First-principles data

At the SCAN level, trigonal GeSnTe3 in No. 162 (-3% biaxial strain in the (0001) plane) shows a density of states within about 0.2 eV of the Fermi level of 0.303 states/eV per atom.
According to rVV10, tetragonal CSe2 (carbon diselenide) in No. 136 (started as P42/mnm) has a formation energy of 0.69 eV per atom.
According to HSE06, cubic Nb15Ti in No. 221 (+2.4% biaxial strain in the (110) plane) has a density of states within about 0.4 eV of the Fermi level of 1.138 states/eV per atom, an energy relative to the unstrained cell of 2.743 meV/atom and a mean in-plane stress, positive in tension of 0.919 GPa.
In the lab, SiBr4 (P21/c) at ambient pressure shows a volume of 33.91 Å³/atom (147 K, diffraction). At the rev-vdW-DF2 level, SiBr4 in I-43m (at 0.5 GPa) shows a volume of 36.2 Å³ per atom.
At the PBEsol level, rhombohedral HfMgO6Sc2 in No. 146 (remark: doubtful) shows a hole mass (harmonic mean over directions) of 2.548 m_e.
At the r²SCAN level, Nb2Fe3Ni in R-3m (spins parallel) (remark: doubtful) shows a volume of 13.2 Å³ per atom.
Experiment gives unstrained NO2SrTa (tetragonal perovskite, I4/mcm) a band gap of 2.1 eV (powder, diffuse reflectance). At the HSE06 level, orthorhombic NO2SrTa in No. 46 (-3% biaxial strain in the (001) plane) shows a computed band gap of 1.83 eV.
According to EAM (force field), tetragonal Ni3Pd in No. 139 has a volume of 12.0 Å³ per atom.